DFT-r2SCAN run on Nb6AuPb intermetallic in Pm-3 finished: formation energy from the elements = 0.0 eV atom⁻¹
Boltzmann equation in PET-MAD, on a structure that the potential relaxed and DFT didn't run on RbSrBi intermetallic in Pnma, temperature: 300 finished: isotropic average of the lattice thermal conductivity κ_l at 300 K from MLP-based BTE calculations = 0.99 W/m-K, maximum directional lattice thermal conductivity κ_lat at T = 300 K (BTE with MLIP force constants) = 1.21 W/m-K, lowest directional lattice thermal conductivity at 300 K from the Boltzmann transport equation with a machine-learning interatomic potential = 0.77 W/m-K, κ_L anisotropy (max/min) at 300 K from the phonon BTE with an ML potential = 1.56, average lattice thermal conductivity without isotope scattering at 300 K from the Boltzmann transport equation with a machine-learned interatomic potential = 0.99 W/m-K, avg. phonon linewidth/frequency (300 K, BTE, ML potential) = 1.8 %
DFT-r2SCAN run on CsRbNaPO4 in P21/m finished: formation energy from the elements = -2.4 eV atom⁻¹
r2SCAN+rVV10 run on BaSe3 in P-421m finished: volume = 28 Å³/atom; vs expt.: volume = 28.15 Å³/atom (diffraction)
r2SCAN+rVV10 run on lutetium yttrium iridium iodide LuY2IrI3 in P2_1/m finished: current spin polarization (I_maj − I_min)/(I_maj + I_min) = 0.0 %, root mean square Fermi velocity = 3.03 10⁵ m/s, smallest unscreened plasma frequency for any polarisation direction = 0.37 eV, resistivity–MFP product = 60.6 10⁻¹⁶ Ω m², ρλ along the best axis = 30.4 10⁻¹⁶ Ω m², worst-axis ρλ product = 650.3 10⁻¹⁶ Ω m²
DFT-PBE run on vanadium technetium iron germanide VTc4FeGe2 in P4/mmm finished: total magnetic moment per atom = 0.0 μ_B/atom
DFT-r2SCAN run on Ta2BP in P6_3/mmc finished: volume = 14 Å³/atom
DFT-PBEsol run on ScCuSn intermetallic in P6_3mc finished: resistivity anisotropy ρ_max/ρ_min = 2.77, lowest principal resistivity ρ_min at 300 K (phonon scattering only) = 14.97 μΩ cm, electrical resistivity of a square nanowire 8 nm wide at 300 K = 50.5 μΩ cm